{"formula": "orthorhombic V5Al intermetallic", "sg": "Cmmm, orthorhombic", "case": "P = 10 GPa", "xc": "GGA-PBEsol", "V/N [Å³/atom]": 12.6}
{"formula": "tetragonal titanium gallium nitride TiGaN2", "sg": "P4/mmm, tetragonal", "xc": "PET-OMAD-S (machine-learned potential)", "V/N [Å³/atom]": 9.5}
{"formula": "Ti2TaAlC2", "sg": "P63mc", "xc": "r²SCAN+SOC", "V/N [Å³/atom]": 12.8}
{"formula": "hexagonal dihafnium sulfide", "sg": "P63/mmc, hexagonal", "case": "biaxially strained by -2.4% in the (10-10) plane", "xc": "HSE", "V/N [Å³/atom]": 18.9}
{"formula": "hexagonal tin lead telluride Sn2PbTe3", "sg": "P6322, hexagonal", "xc": "DFT-LDA", "V/N [Å³/atom]": 31.6}
{"formula": "monoclinic TeSe2", "sg": "C2/m, monoclinic", "case": "ε_[001] = +1%, uniaxial", "xc": "r²SCAN+D3(BJ)", "V/N [Å³/atom]": 28.1}
{"formula": "trigonal Zr2SnS2Se4", "sg": "P3m1, trigonal", "xc": "r²SCAN+D3(BJ)", "V/N [Å³/atom]": 24.7}
{"formula": "orthorhombic ordered Cd0.5Hg0.25Zn0.25Se0.75S0.25", "sg": "Pmm2, orthorhombic", "xc": "Stillinger-Weber (force field)", "V/N [Å³/atom]": 25.7}
{"formula": "Lu2H2ClI3", "sg": "P3m1", "xc": "rVV10", "V/N [Å³/atom]": 24.0}
{"formula": "PtSi2", "sg": "Fm-3m", "xc": "TPSS", "V/N [Å³/atom]": 16.1}
{"formula": "tetragonal TiRhAl2 intermetallic", "sg": "P4mm, tetragonal", "xc": "r²SCAN", "V/N [Å³/atom]": 14.8}
{"formula": "CoNi3Si8", "sg": "Cmmm", "xc": "r²SCAN+SOC", "V/N [Å³/atom]": 12.8}
{"formula": "hexagonal calcium iridium arsenide CaIrAs", "sg": "P-6m2, hexagonal", "xc": "GGA-PBEsol", "V/N [Å³/atom]": 20.7}
{"formula": "tetragonal cadmium diarsenide", "sg": "I4122, tetragonal", "xc": "PET-MAD-S 1.6 (machine-learned potential)", "V/N [Å³/atom]": 25.6}
{"formula": "hexagonal ordered Mo0.5W0.5Rh3", "sg": "P-6m2, hexagonal", "xc": "PET-OMAD-S (machine-learned potential)", "V/N [Å³/atom]": 13.8}
{"formula": "SrAgGe3", "sg": "Fmm2", "xc": "HSE", "V/N [Å³/atom]": 22.1}
{"formula": "trigonal Ga6Se5S", "sg": "P3m1, trigonal", "case": "P = 1.5 GPa", "xc": "DFT-LDA", "V/N [Å³/atom]": 22.2}
{"formula": "monoclinic Ra3SrCa2Se3Te3", "sg": "Cm, monoclinic", "xc": "GGA-PBEsol", "V/N [Å³/atom]": 35.4}
{"formula": "Rb2InBiI6", "sg": "R3", "xc": "HSE", "V/N [Å³/atom]": 49.7}
{"formula": "cubic MnSn intermetallic", "sg": "P213, cubic", "xc": "HISS", "V/N [Å³/atom]": 21.7}
{"formula": "rhombohedral Ga4Al3P3Sb4", "sg": "R3m, rhombohedral", "xc": "r²SCAN+D4", "V/N [Å³/atom]": 24.9}
{"formula": "orthorhombic ordered BaMg1.5Cd0.5Ge2", "sg": "C222, orthorhombic", "xc": "HISS", "V/N [Å³/atom]": 24.5}
{"formula": "orthorhombic TiTaAl2 intermetallic", "sg": "Cmmm, orthorhombic", "xc": "r²SCAN", "V/N [Å³/atom]": 16.3}
{"formula": "α-iron disilicide", "xc": "rVV10", "V/N [Å³/atom]": 12.7, "expt.": "volume 12.88 Å³/atom (diffraction)"}
{"formula": "CaPtH4", "sg": "Immm", "xc": "GGA-PBEsol", "V/N [Å³/atom]": 10.3}
{"formula": "tetragonal PdCo8 intermetallic", "sg": "I4/mmm, tetragonal", "case": "biaxially strained by +3% in the (001) plane", "xc": "HSEsol", "remark": "doubtful: the cells may be in different spin or electronic states, so their differences needn't come from the stated change", "V/N [Å³/atom]": 11.8}
{"formula": "tetragonal CdNbAu2 intermetallic", "sg": "P4/mmm, tetragonal", "xc": "r²SCAN", "V/N [Å³/atom]": 18.1}
{"formula": "cubic cesium potassium cobalt hydride Cs2KCoH6", "sg": "Fm-3m, cubic", "xc": "MACE-MPA-0 (machine-learned potential)", "V/N [Å³/atom]": 16.3}
{"formula": "rhombohedral rubidium gold hydride Rb2AuH", "sg": "R-3m, rhombohedral", "xc": "PET-MAD-S 1.6 (machine-learned potential)", "V/N [Å³/atom]": 33.5}
{"formula": "cubic LiCdBi intermetallic", "sg": "F-43m, cubic", "xc": "r²SCAN", "V/N [Å³/atom]": 26.8}
{"formula": "tetragonal MgSc2CSn", "sg": "P4/mmm, tetragonal", "xc": "r²SCAN", "V/N [Å³/atom]": 18.1}
{"formula": "trigonal In2AlAsSb2", "sg": "P3m1, trigonal", "case": "biaxially strained by +2% in the (0001) plane", "xc": "PET-OMat-S (machine-learned potential)", "V/N [Å³/atom]": 33.0}